Ga2TeSe in P3m1, As substituting for Se (site 2 of 4), 25% As by PBE+D3(BJ) → a-axis lattice constant 3.941 Å, c 32.06 Å, mean distance between the dopant and its 3 nearest neighbours 2.451 Å, ΔV_atom/V_atom -1.189 %
B3AlP2As2 in Cm, (010) facet, 6.8 Å thick film by HSE06+D3(BJ) → computed min. direct gap 1.403 eV
zinc-blende SnC in F-43m, (110) surface, 5.3 Å film, hydrogen-capped by PBE → E_vac − E_CBM 2.22 eV
fcc palladium, (110) facet, 8.4 Å thick film by LDA → E_vac − EF 5.19 eV [lab value: work function = 5.07 eV (single crystal, (110) face, recommended from several methods)]
CoNiAl2 in Fm-3m, Pd_Co, 1 of 8 replaced by PBE → near-Fermi-level density of states (DOS, window half-width ≈ 0.4 eV) 0.543 states/eV per atom, spin polarisation near the Fermi level -12.27 %, total spin moment ms of the cell 5.287 μ_B, largest local magnetic moment (spin contribution) 0.632 μ_B
YSc3Si6N8O6 in Cm by LDA → electron effective mass m* 1.08 mₑ
Y4Ge3 in I-43d by r²SCAN → near-Fermi-level density of states (DOS, window half-width ≈ 0.4 eV) 0.397 states/eV per atom
GaSe in P63/mmc, (10-10) surface, 9.8 Å film by LDA → computed energy gap 0.00 eV [lab value: bulk GaSe (phase not stated): band gap = 2.09 eV (298 K)]
Bi4Se3Te3 in P2/m, free-standing 2D crystal, 2-layer slab by HSE06 → computed energy gap 0.89 eV
Hg3AsSe3SI in P63mc, free-standing 2D crystal, 2-layer slab by r²SCAN+D3(BJ) → electron effective mass m* 0.27 mₑ
Ga2CO in P3m1, (11-20) surface, 8.3 Å film by BLYP (remark: doubtful: it includes the strain energy of another functional's geometry) → surface energy γ 0.96 J/m²
Zn2As3I in C2/c, (001) facet, 3.9 Å thick film by MS2 (remark: doubtful: it includes the strain energy of another functional's geometry) → surface energy γ 0.37 J/m²
rammelsbergite (nickel diarsenide) in Pnnm by PBEsol → a-axis lattice constant 4.662 Å, b lattice parameter 5.757 Å, c 3.573 Å [lab value: a = 4.758, b = 5.795, c = 3.545 Å (diffraction, on the paper's own axes)]
SnGe2Si2 in Cm, neutral Si vacancy (next to 3 Ge and 1 Si), 30-atom cell by PBEsol → average outward movement of the atoms coordinating the defect site -0.554 Å, maximum displacement of a host atom from its unrelaxed position 1.938 Å
Hf4WC5 in R-3m, v_Hf^{0} (site 2 of 2), 30-atom supercell, referenced to the pure elements by r²SCAN (remark: doubtful: it includes the strain energy of another functional's geometry) → formation enthalpy 9.45 eV
Mg2Zn3CdSSe5 in P3m1 by PBE+D3(BJ) (remark: doubtful: it includes the strain energy of another functional's geometry) → energy relative to the composition-weighted average of Mg2Zn4SSe5 and Mg2Cd4SSe5 in their P3m1 forms 14.57 meV per atom